DFT results

DFT (PBEsol) run on trigonal Ga2NAs [P3m1, trigonal], (11-20) face, film 5.4 angstroms in thickness finished: ionisation energy = 5.17 eV
HSE06 hybrid DFT run on CsRbTiF6 [P3m1] finished: calculated lowest direct band-gap energy E_dir = 7.142 eV
RPBE run on W, (110) face, film 13.4 angstroms in thickness finished: electron work function = 4.70 eV [experiment: work function 5.22 eV (single crystal, (110) face, field emission)]
WC run on Ni, (111) face, film 8.1 angstroms in thickness finished: magnetization M = 0.68 μ_B/atom
PBE+D3 run on GaSb, neutral point defect Ga_Sb, 32-atom supercell, Sb-rich conditions (remark: doubtful: it includes the strain energy of another functional's geometry) finished: E_f = 1.51 eV
r2SCAN meta-GGA run on Ag2PdO2 [Immm] finished: unit-cell parameter a = 3.014 Å, b = 4.556 Å, unit-cell parameter c = 9.935 Å, density = 8.621 g/cm^3, avg. NN distance rNN = 2.140 Å, shortest nearest-neighbor distance = 2.047 Å [experiment: a = 3.008 Å (X-ray powder diffraction, on the paper's own axes)]
DFT (PBEsol) run on orthorhombic Cu2Y [Imma, orthorhombic], (100) face, film 4.2 angstroms in thickness finished: N(E) within ~0.2 eV of EF = 0.858 states/eV per atom
PET-OMat-S (machine-learned potential) run on Mn2Co21B6 [Fm-3m], neutral Mn-on-Co antisite (12-fold site), 29-atom cell, from the pure elements finished: E_f = -0.08 eV
DFT (PBEsol) run on rhombohedral ordered Mg0.5Zn0.5SiO3 [R3, rhombohedral], point defect Ga_Zn, 1/4 substitution finished: net spin magnetic moment per cell = 0.924 μ_B
PBEsol0 run on BaSrHfTiO6 [Pmm2] finished: calculated E_gap = 4.80 eV
r2SCAN meta-GGA run on PdNiGe2 [Pmc21], (010) surface, 5.9 Å film finished: N(E) within ~0.2 eV of EF = 0.528 states/eV per atom
DFT (PBE) run on MgZnO2 [P3m1], (11-20) surface, 8.2 Å film finished: calculated E_gap = 2.14 eV [experiment: Mg0.5Zn0.5O (alloy): band gap 4.5 eV (film, metastable solid solution)]